- PbMg5Se6 [C2/m]: DFT (PBEsol) static dielectric constant 25
- monoclinic Cs$_4$ORb$_2$Te$_2$ [No. 12]: DFT (r2SCAN) static dielectric constant 10
- orthorhombic In$_2$N$_3$Sc [No. 44]: DFT (PBEsol) (remark: doubtful) static dielectric constant 13
- monoclinic Mg$_2$OTe$_3$ [No. 4]: DFT (r2SCAN) static dielectric constant 16
- orthorhombic GeO$_8$Si$_2$Ti [No. 71]: r2SCAN+D3(BJ) static dielectric constant 19
- orthorhombic Al$_3$Hf$_2$Ir$_3$Mg$_3$Ti [No. 44], +1.5% biaxial strain in (001), no Poisson relaxation: DFT (PBEsol) (remark: doubtful) static dielectric constant 40
- CsKAuP [P21/m], at 4 GPa: DFT (r2SCAN) (remark: doubtful) static dielectric constant 11
- Na2LiAu3C6 [R32]: DFT (r2SCAN) static dielectric constant 7
- triclinic Cd$_2$Mg$_2$SSe$_2$Te [No. 1]: DFT (PBEsol) static dielectric constant 9
- rhombohedral Al$_6$InSb$_7$ [No. 160]: DFT (PBEsol) (remark: doubtful) static dielectric constant 14
- tetragonal CaCsH$_4$Rb [No. 107], +4.5% [100]/[001] shear strain: r2SCAN+D4 static dielectric constant 8
- trigonal C$_4$Si$_3$Ti [No. 156]: DFT (PBEsol) static dielectric constant 15
- rhombohedral F$_6$GaTl [No. 148]: DFT (r2SCAN) static dielectric constant 7
- LaTaO4 [Cmc21], +1% uniaxial strain along [010]: DFT (r2SCAN) static dielectric constant 48 [measured: unstrained LaTaO4 (monoclinic P21/c): static permittivity = 21.2 (ceramic, 300 K, infrared reflectivity fit)]
- rhombohedral Al$_2$O$_6$SiZn [No. 146]: DFT (PBEsol) static dielectric constant 12
- hexagonal AsCaCdH [No. 186], uniaxially strained by +1.5% along [11$\bar{2}$0], zero transverse strain: DFT (PBEsol) (remark: doubtful) static dielectric constant 17
- monoclinic CdMg$_4$O$_6$Zn [No. 12]: DFT (PBEsol) static dielectric constant 17
- orthorhombic AlAs$_4$B$_2$Ga [No. 38]: DFT (PBEsol) (remark: doubtful) static dielectric constant 14
- monoclinic strontium metavanadate [No. 12]: DFT (PBEsol) static dielectric constant 25
- cubic Ba$_4$PoTe$_3$ [No. 221], ε$_{biax}$ = +1.6% in the (001) plane: DFT (PBEsol) static dielectric constant 14
- monoclinic CdLi$_2$SeSnTe$_3$ [No. 8]: DFT (PBEsol) (remark: doubtful) static dielectric constant 11
- Na2SiSeO6 [R3], +0.75% biaxial strain in the (11-20) plane: DFT (r2SCAN) static dielectric constant 8
- CdZn3S4 [Amm2], -0.8% biaxial strain in the (001) plane: DFT (PBEsol) static dielectric constant 9
- orthorhombic Na$_3$S$_2$Se$_2$Ta [No. 42]: DFT (PBEsol) static dielectric constant 12